K3BiO4 (space group P-1) was studied in HSE06, where its computed band-gap energy equals 2.94 eV.

Within G0W0 with spin-orbit coupling, Zn3WN4 (space group Pmn21) is found to have a computed band-gap energy of 3.82 eV. Measurements on it find a band gap of 4.0 eV (powder, diffuse reflectance).